Compound  Symmetry  System  experiment  Method  Result
tetragonal Ti2WGe2  P4/mbm, No. 127  -  -  DFT-HSE06  D(E) averaged from about 0.2 eV below to about 0.2 eV above EF 0.263 states/eV per atom; C11 -46.31 GPa; C12 562.5 GPa; C13 103.3 GPa; C33 262.4 GPa; C44 126.1 GPa
Y2Si2O7  P21/m  +0.5% biaxial strain in the (010) plane  -  DFT-r2SCAN  strain energy per atom 0.247 meV atom⁻¹; ⟨σ∥⟩ (tension positive) 0.896 GPa
trigonal Hf3Zr2VN6  P3m1, No. 156  -  -  HISS  D(E) averaged from about 0.4 eV below to about 0.4 eV above EF 0.254 states/eV per atom
monoclinic C6H4BCl3N2Se  C2/m, No. 12  P = 6 GPa  C6H4BCl3N2Se (C2/m) at ambient pressure: volume = 14.43 Å³/atom (296 K, diffraction)  HSE06+D3(BJ)  volume per atom 11 Å^3/atom